Crystal & Symmetry & System & Functional & Remark & Result & measured \\
\hline
tetragonal copper cadmium germanium selenide & - & +1.6% uniaxial strain along [100], other dimensions held & GGA-PBEsol & without LO-TO splitting & ω$_{max}$(Γ) 254 cm⁻¹ & unstrained Cu2CdGeSe4 (Pmn21): highest zone-centre phonon 277 cm⁻¹ (powder, 295 K, micro-Raman) \\
triclinic Zn$_2$HgMg$_3$S$_2$Se$_4$ & P1 & - & GGA-PBEsol & doubtful & directionally averaged hole effective mass (harmonic mean) 0.356 m_e & - \\
Y2O2Se & P-3m1 & -3% uniaxial strain along [11-20] & PET-OMAD-S (machine-learned potential) & - & lattice thermal conductivity at 300 K, averaged over x, y and z 15.27 W/(m·K); phonon thermal conductivity κ$_{ph}$ in the plane normal to c at 300 K 16.29 W/(m·K); phonon thermal conductivity along the c-axis at 300 K 13.22 W/(m·K); isotopically pure lattice thermal conductivity κ$_{pure}$ at 300 K, averaged over x, y and z 15.87 W/(m·K) & - \\
cubic FeCa$_4$ & Pm$\bar{3}$m & on the lattice of Ca4Pt & HSE & - & lowest ω$_{opt}$(Γ) (< 0 if imaginary) 49.87 cm⁻¹ & - \\